Computed values

At the DFT-LDA level, hexagonal Pt6SiGe2 in P-6 (remark: doubtful: it includes the strain energy of another functional's geometry) shows an enthalpy of mixing ΔH_mix from the P-62m end members Pt2Si and Pt2Ge of 3.273 meV/atom.

At the GGA-PBEsol level, orthorhombic SbGa2P2As in Imm2 shows a DOS near EF (about ±0.2 eV) of 0.162 states/eV per atom.

According to HSE06@PBE, a neutral Al vacancy (site 2 of 2) in Al2Se3 in Cc (30-atom cell) (remark: doubtful) has a computed maximum bandgap in the neighbourhood of the Fermi energy of 1.235 eV. Experimentally, undoped Al2Se3 (Cc) has a band gap of 3.1 eV.

According to GGA-PBEsol, the (11-20) face of trigonal RuCo3Ni2 in P3m1 (6.3 Å thick) has a computed energy gap of 0.00 eV.

At the PET-OMAD-S+D3(BJ) (machine-learned potential) level, 4H-SnS2 shows an average volume per atom of 21.1 Å³ per atom.

At the GGA-PBEsol level, the (1 1 0) face of cubic LaH3 (5.8 Å thick) shows an E_vac − E_VBM of 2.54 eV.

According to GGA-PBE, a neutral Si vacancy in TiNiSi2 in P4/mmm (32-atom cell, from the pure elements) has a formation enthalpy of 0.68 eV.

According to r²SCAN, the (0 0 1) face of monoclinic Sn4Ge3 in C2/m (6.1 Å thick) has a workfunction of 4.10 eV.

At the GGA-PBEsol level, the (001) surface of MnS2 in Pa-3 (10.9 Å film) shows a mean nearest-neighbour (NN) spacing of 2.225 angstrom, a vertical distance between the film's topmost and bottommost nuclei of 9.740 angstrom and a shortest nearest-neighbor distance of 2.215 angstrom.

At the PBE+rVV10L level, a neutral Sn interstitial in Zr2Sn2S7Se in Cm (24-atom cell) shows a computed E_LUMO − E_HOMO of 0.000 eV.

According to GGA-PBE, sulfur on the nitrogen site in rhombohedral InBNSb in R3m (1 out of 7) has a DOS near EF (about ±0.4 eV) of 0.137 states/eV per atom.

According to HSE06@PBE, trigonal Cd3S2Se in P3m1 has a computed smallest direct gap of 1.453 eV.

At the vdW-DF-C09 level, the (0 0 1) face of B1 MnO (4.3 Å thick) (remark: not the ground state; doubtful: it includes the strain energy of another functional's geometry) shows a surface formation energy of 0.98 J/m2.

According to GGA-PBE, Al12As9Sb2P in Pm has a me* of 0.20 m₀.

According to HSE, monoclinic GeSi15 in Cm has a computed maximum bandgap in the neighbourhood of the Fermi energy of 0.849 eV and a computed E_LUMO − E_HOMO of 0.849 eV.

According to PET-OMat-S (machine-learned potential), monoclinic NaLi3Ge8N12 in Cm has a compression modulus of 123 GPa.

According to GGA-PBE, chlorine on the sulfur site (site 1 of 2) in monoclinic Cu2In2S3Se in C2 (1 out of 12) (remark: doubtful: it includes the strain energy of another functional's geometry) has a ΔE_sub of 0.60 eV.

According to PET-MAD-S 1.6 (machine-learned potential), the (0001) face of hexagonal AuAg3 in P63/mmc (7.1 Å thick) has a surface formation energy of 0.91 J/m2.

According to GGA-PBEsol, the (10-10) surface of PdNi in R-3m (3.8 Å film) has a surface formation energy of 2.08 J/m2.

According to HSE06@PBE, the (1 1 0) face of rock-salt MgS in Fm-3m (20.1 Å thick) has an electron affinity of 2.94 eV.

At the SevenNet-l3i5 (machine-learned potential) level, the (11-20) surface of CoNiSi4 in R-3m (3.7 Å film) shows a surface formation energy of 1.51 J/m2.

According to MACE-MPA-0 (machine-learned potential), the (10-10) surface of Cu2GaAlO4 in P-3m1 (10.1 Å film) has a surface formation energy of 0.75 J/m2.

According to PET-OMat-S (machine-learned potential), orthorhombic Ni2Si has an average volume per atom of 11.0 Å³ per atom. In experiments on Ni2Si (Pnma), the volume is 10.92 Å³/atom (diffraction).

At the PBE+D4 level, a sheet of tolbachite (CuCl2) (layer count 1) shows a largest atomic spin magnetic moment of 0.527 μ_B.